First-principles data

Within r2SCAN+rVV10, orthorhombic LaHfRh (space group Pnma, no. 62) is found to have a formation energy from the elements of -0.54 eV per atom.
rhombohedral Zr₈O₃N₂ (space group R3̄m, no. 166) was studied in DFT-r2SCAN, where its formation energy from the elements equals -1.83 eV per atom.
tetragonal BaMgIn₃ (space group I4̄m2, no. 119) was studied in DFT-r2SCAN, where its formation energy from the elements equals -0.50 eV per atom.
In experiments on CaCrO4 (I41/amd), the formation enthalpy is -1402 kJ/mol (powder, 298 K, solid/gas equilibrium). zircon-type calcium chromate was studied in r2SCAN+U, where its formation energy from the elements equals -2.46 eV per atom.